DFT results

crystal, space group, case, method, remark, top optical phonon [cm-1], expt.
In3SSe, P2/m, -, PBEsol, without LO-TO splitting, 197, -
marcasite-type N2Ru, -, at 6 GPa, PBEsol, without LO-TO splitting, 1031, -
LuNi2Si2, I4/mmm, -, r2SCAN, without LO-TO splitting, 427, -
Al3InP3Sb, Pmm2, -1.5% biaxial strain in the (001) plane, LDA, without LO-TO splitting, 436, -
S8V3W, P-6m2, -, HSE06+D3(BJ), without LO-TO splitting, 491, -
NaCl-type InSe, -, +3% uniaxial strain along [001], PET-OMAD-S (machine-learned potential), without LO-TO splitting, 112, "unstrained InSe (gamma (layered), R3m): highest zone-centre phonon = 227 cm⁻¹ (Raman)"
BiCuSr, I41md, -, r2SCAN, without LO-TO splitting, 164, -
Ag8TeF6, R-3, -, SevenNet-0 (machine-learned potential), without LO-TO splitting, 297, -